Computed values

CoAsS (cobalt sulfarsenide) in Pmn2_1, orthorhombic, substitutional selenium on the sulfur site, 1 in 8 by rMS-RPBEl -> near-Fermi-level density of states (DOS, window half-width ≈ 0.4 eV) 0.100 states/eV per atom
TiNbO4 in Cm, neutral Nb vacancy (site 2 of 3), 36-atom cell by r2SCAN -> average outward relaxation of the first-neighbor shell around the defect 0.139 angstrom, maximum atomic displacement in the host lattice 0.262 angstrom
RbAgI2 in I-4m2, tetragonal, neutral rubidium vacancy, 36-atom cell, from the pure elements by PET-OMat-S+D3(BJ) (machine-learned potential) -> defect formation energy 2.9 eV
Ta2WMo2Si3 in C2/c, monoclinic, neutral tungsten-on-tantalum antisite defect, 32-atom cell by optB88-vdW -> near-Fermi-level density of states (DOS, window half-width ≈ 0.4 eV) 0.510 states/eV per atom
Sc5Al3 in I4/mmm, (100) surface, 6.5 Å film by r²SCAN+rVV10 -> near-Fermi-level density of states (DOS, window half-width ≈ 0.2 eV) 1.389 states/eV per atom
CuSe2Br in P2_1/c, monoclinic, substitutional arsenic on the selenium site (site 1 of 2), 1 in 16 by r²SCAN+D3(BJ) -> total spin magnetic moment of the cell 1 Bohr magnetons, max. atomic spin moment m_s 0.185 Bohr magnetons
Ga4Al4As7Sb in Cm, monoclinic, substitutional indium on the aluminum site (site 4 of 4), 1 in 8 by TM (remark: doubtful: it includes the strain energy of another functional's geometry) -> energy of substitution 0.5 eV
PdAl2 in Fm-3m, cubic, substitutional cobalt on the aluminum site, 1 in 16 by PBEsol+DMFT -> largest local d moment surviving at long times in the paramagnet 0.808 Bohr magnetons, largest unscreened (instantaneous) d-shell local moment 1.651 Bohr magnetons
Pd2Si in P-62m by PBEsol (remark: doubtful) -> isotropic shear modulus μ (Hill approximation) 61.80 GPa, ν_H 0.363, longitudinal wave speed c_L in a polycrystal 5.461 km s⁻¹, transverse sound velocity v_t of the polycrystalline aggregate 2.535 km s⁻¹, Debye temperature (elastic) 353.8 K [expt.: Debye temperature 337 K (calorimetric, low-temperature specific heat)]
Cs2Li2HfSe4 in C222, orthorhombic, neutral hafnium self-interstitial, 36-atom cell, from the pure elements by TM (remark: doubtful: it includes the strain energy of another functional's geometry) -> defect formation energy 2.1 eV
Fe13Co2Ni in P4/mmm, tetragonal, substitutional palladium on the cobalt site (site 1 of 2), 1 in 4 by MS-PBEl -> near-Fermi-level density of states (DOS, window half-width ≈ 0.4 eV) 0.603 states/eV per atom, spin polarization P close to the Fermi level -31.98 %, total spin magnetic moment of the cell 76.42 Bohr magnetons, max. atomic spin moment m_s 2.784 Bohr magnetons
MgIn2O4 in Imma by HSE06 -> calculated max. energy gap near E_F 2.980 eV, calculated energy gap between occupied and unoccupied states 2.980 eV
VSn3S3Se5 in Pm, monoclinic, nanosheet, 1 layer by HSE06+D3(BJ) (remark: doubtful: it includes the strain energy of another functional's geometry) -> enthalpy of formation -0.4 eV per atom
HfZrN in P3m1, (11-20) surface, 11.3 Å film by r2SCAN -> WF 3.1 eV
Ir3Rh in P6_3/mmc, hexagonal, (0001) surface, 11.0 Å film by r2SCAN -> WF 5.6 eV
NaCaP in F-43m, (110) surface, 14.2 Å film by r²SCAN+D3(BJ) -> E_vac − E_CBM 2.2 eV
LiF (lithium fluoride) in I4/mmm, tetragonal, neutral fluorine vacancy, under -1.6% of biaxial strain in the (001) plane, 32-atom cell by HSE06@PBE -> calculated max. energy gap near E_F 7.109 eV, calculated energy gap between occupied and unoccupied states 2.542 eV, total spin magnetic moment of the cell 1 Bohr magnetons, max. atomic spin moment m_s 0.028 Bohr magnetons [expt.: undoped LiF (rock salt, Fm-3m): band gap 13.7 eV (mostly low-temperature values)]
Hf3VC2As2 in P3m1, trigonal by HSE06 -> near-Fermi-level density of states (DOS, window half-width ≈ 0.4 eV) 0.354 states/eV per atom
Ba2MoO4 in I4/mmm, tetragonal, (001) surface, 20.2 Å film by PBEsol -> near-Fermi-level density of states (DOS, window half-width ≈ 0.2 eV) 0.423 states/eV per atom
SrMg5P4 in P-3m1, trigonal, (11-20) surface, 8.4 Å film by MACE-MPA-0 (machine-learned potential) -> surface formation energy 0.8 J m-2
MgTa2Pd9 in P4/mmm, tetragonal, substitutional niobium on the tantalum site, 1 in 8 by PET-OMat-S (machine-learned potential) -> energy of substitution 0.3 eV
ZrPbO4 in I4_1md, tetragonal by TASK -> calculated minimum vertical band gap 1.877 eV
Y2CuAl3 in Cm, (010) surface, 6.6 Å film by HSE06 -> near-Fermi-level density of states (DOS, window half-width ≈ 0.2 eV) 0.413 states/eV per atom
Ba4Ag2N, film, in (010) orientation,, about 12 Å thick (on the ordered crystal's own axes), with Sr for the outermost Ba by HISS -> WF 2.4 eV
Ba2PtCuZn6 in R-3m, rhombohedral, (11-20) surface, 9.9 Å film by r²SCAN-L -> WF 3.3 eV
MgCd3SSe3 in Cm, Be substituting for Mg, 1 in 4 by SOGGA11-X -> calculated max. energy gap near E_F 3.756 eV, calculated energy gap between occupied and unoccupied states 3.756 eV
calcite LuBO3 in R-3c by PBEsol -> mean atomic volume 11 Å^3/atom [expt.: volume 11.31 Å³/atom (diffraction)]
CsCO3 in R-3c, rhombohedral by r²SCAN+D3(BJ) -> mean atomic volume 23 Å^3/atom
Cu3AgSi2S2Se4 in P1, triclinic by PET-OMAD-S (machine-learned potential) -> enthalpy of formation -0.3 eV per atom
CsScCdBr6 in P312, (11-20) surface, 10.5 Å film by HISS -> E_vac − E_CBM 3.3 eV
RhSn2 in I4/mcm, tetragonal by AM05 -> near-Fermi-level density of states (DOS, window half-width ≈ 0.4 eV) 0.369 states/eV per atom
RhPdBi4 in P4/mmm, tetragonal, (101) surface, 11.6 Å film by HSE06 -> calculated VBM–CBM gap 0.0 eV